Formula, Space group, Case, Method, Remark, Result, lab value
BeO, P42/mnm, +2.25% shear strain between [100] and [001], HSE06, -, theoretical bandgap energy 9.10 eV, unstrained BeO (P63mc): band gap 10.6 eV
titanium niobium nitride (TiNbN2), "P-6m2, #187", -, PET-OMat-S (machine-learned potential), -, "elastic modulus C44 154.6 GPa; νH 0.228; vL (polycrystal) 8.905 km s⁻¹; speed of sound (shear waves, polycrystal) 5.285 km s⁻¹; Debye temperature from elastic wave velocities 795.9 K", -
Al2BP3, "I-4m2, #119", -0.5% [100] uniaxial strain, PET-OMat-S (machine-learned potential), -, atomic volume 17.5 Å^3/atom, -
ordered Si0.5Ge0.5, "P-6m2, #187", under biaxial strain of +1.2% in the (0001) plane, PBE, -, atomic volume 22.6 Å^3/atom, -
K4IF3, Pm-3m, -, PBEsol, -, formation energy -2.17 eV atom⁻¹, -
scandium gold germanide (ScAuGe), "P63mc, #186", under biaxial strain of -3% in the (0001) plane, PET-OMat-S (machine-learned potential), -, elastic strain energy 28.10 meV per atom; ⟨σ∥⟩ (tension positive) -8.193 GPa, -
OSiZr, "P4/nmm, #129", -, PBE, -, atomic volume 13.4 Å^3/atom, -
strontium silver phosphide (SrAgP), "P63/mmc, #194", -, PET-OMAD-S (machine-learned potential), -, bulk modulus B 60 GPa, -
Pb2CdTe3, P-3m1, -, PET-OMAD-S (machine-learned potential), -, atomic volume 31.1 Å^3/atom, -
ScAlRh2, P4/mmm, -, WC, -, density of states within about 0.4 eV of the Fermi energy 0.225 states/eV per atom, -
potassium cesium antimonide, "Fm-3m, #225", -, PBEsol, -, softest optical mode frequency at q = 0 (negative if unstable) 50.17 cm⁻¹, -
cubic BAs, F-43m, +2.4% biaxial strain in the (110) plane, GFN1-xTB (tight binding), -, atomic volume 13.6 Å^3/atom, unstrained BAs (F-43m): volume 13.63 Å³/atom (diffraction)
Heusler Au2InY, -, -, PBEsol, -, density of states within about 0.2 eV of the Fermi energy 0.412 states/eV per atom; mean Fermi speed 8.357 10⁵ m/s; isotropic shear modulus μ (Hill approximation) 26.56 GPa; modulus of elasticity (Hill average) 73.56 GPa; elastic modulus C11 126.1 GPa; elastic modulus C12 96.82 GPa, -
potassium indium selenide (KInSe2), "I4/mcm, #140", lattice fixed to that of TlInSe2, PBEsol, -, softest optical mode frequency at q = 0 (negative if unstable) 61.50 cm⁻¹, -
zinc silicon nitride, "P3m1, #156", under biaxial strain of -1% in the (0001) plane, PBEsol+U, -, direction-averaged hole mass mh (harmonic mean) 0.727 m_0; elastic strain energy 3.095 meV per atom; ⟨σ∥⟩ (tension positive) -4.482 GPa, -
zinc-blende cadmium telluride, "F-43m, #216", -, LDA, -, me* 0.05 m_0, electron mass 0.11 m_e (298 K)
alpha-germanium monotelluride, -, under biaxial strain of +2.4% in the (0001) plane, r2SCAN, -, atomic volume 28.5 Å^3/atom, unstrained GeTe (Fm-3m): volume 27.16 Å³/atom (diffraction)
half-Heusler CoSbZr, "F-43m, #216", lattice fixed to that of ZrCoBi, AM05, -, magnetic moment 0.00 μ_B/atom, -
niobium iron arsenide (NbFeAs), "F-43m, #216", -, PBEsol, -, isotropic shear modulus μ (Hill approximation) 103.5 GPa; modulus of elasticity (Hill average) 266.4 GPa; elastic modulus C11 356.5 GPa; elastic modulus C12 135.2 GPa; elastic modulus C44 98.91 GPa; highest Gamma-point phonon wavenumber of the calculated cell 348.5 cm⁻¹, -
diyttrium carbide, "R-3m, #166", -, PBEsol, -, density of states within about 0.2 eV of the Fermi energy 0.932 states/eV per atom; mean Fermi speed 2.285 10⁵ m/s; orientationally averaged unscreened plasma frequency 2.615 eV; free-carrier plasma energy in the ab plane 2.944 eV; Drude plasma energy ħω_p along the c axis 1.783 eV; direction-averaged ρλ 17.52 10⁻¹⁶ Ω m², -
sodium tantalum arsenide (NaTaAs2), "R-3m, #166", -, r2SCAN, -, atomic volume 21.0 Å^3/atom, -
Ti2AlN, P63/mmc, -, PBEsol, -, cell length a 2.965 angstrom; lattice constant c 13.53 angstrom; ρ 4.408 g/cc; average nearest-neighbor distance 2.250 angstrom; shortest Al nearest-neighbour distance 2.814 angstrom; maximum distance from Al to its first-shell neighbors 2.965 angstrom, "a = 2.999, c = 13.65 Å, density 4.31 g/cm³ (H phase, 298 K, from X-ray lattice parameters)"
scandium aluminum nitride (Sc2AlN3), "P-3m1, #164", under biaxial strain of +3% in the (10-10) plane, PBEsol, -, lattice constant c 7.710 angstrom; ρ 4.110 g/cc; average nearest-neighbor distance 2.131 angstrom; shortest Sc nearest-neighbour distance 2.203 angstrom; maximum distance from Sc to its first-shell neighbors 2.257 angstrom; strain along the (10-10) plane normal -1.468 %, -
TaWGe4, P4/mmm, -, MACE-MPA-0 (machine-learned potential), -, formation energy -0.06 eV atom⁻¹, -
zinc-blende ZnSe, F-43m, +2% uniaxial strain along [111], PBEsol, -, "speed of sound (shear waves, polycrystal) 2.322 km s⁻¹; Debye temperature from elastic wave velocities 273.4 K", "unstrained ZnSe (F-43m): transverse speed of sound 2.46 km/s, Debye temperature 278.5 K (from elastic constants, ultrasonic elastic constants at low temperature)"
cubic aluminum arsenide, -, at 6 gigapascals, PBEsol, -, cell length a 5.546 angstrom; ρ 3.967 g/cc; average nearest-neighbor distance 2.402 angstrom; shortest Al nearest-neighbour distance 2.402 angstrom; maximum distance from Al to its first-shell neighbors 2.402 angstrom; volumetric change -6.881 %, "AlAs (zincblende, F-43m) at ambient pressure: a = 5.62 Å (298 K), density 3.76 g/cm³"
InGaAlP3, P3m1, -, PET-OMat-S (machine-learned potential), -, isotropic shear modulus μ (Hill approximation) 40.09 GPa; modulus of elasticity (Hill average) 101.2 GPa; elastic modulus C11 128.6 GPa; elastic modulus C12 42.96 GPa; elastic modulus C13 37.09 GPa; elastic modulus C33 148.0 GPa, -
cadmium germanium nitride, "R-3m, #166", lattice fixed to that of ZnGeN2, PBEsol, -, direction-averaged hole mass mh (harmonic mean) 0.541 m_0, -
BGaP2, "P-4m2, #115", -, PBE+D3, doubtful: it includes the strain energy of another functional's geometry, ΔE_mix vs. F-43m BP and F-43m GaP 232.5 meV per atom, -
titanium tantalum germanide (TiTaGe2), "Pmmm, #47", -, PBE, -, atomic volume 16.5 Å^3/atom, -
calcium lead nitride (Ca2PbN2), "I4/mmm, #139", -, PBEsol, -, ρ 6.148 g/cc; average nearest-neighbor distance 2.264 angstrom; cell length a 3.526 angstrom; lattice constant c 13.71 angstrom; average nearest-neighbor distance at the 2-coordinate Pb site 2.195 angstrom, -
L10 NiCu, P4/mmm, -, PBE, doubtful, density of states within about 0.2 eV of the Fermi energy 1.142 states/eV per atom, -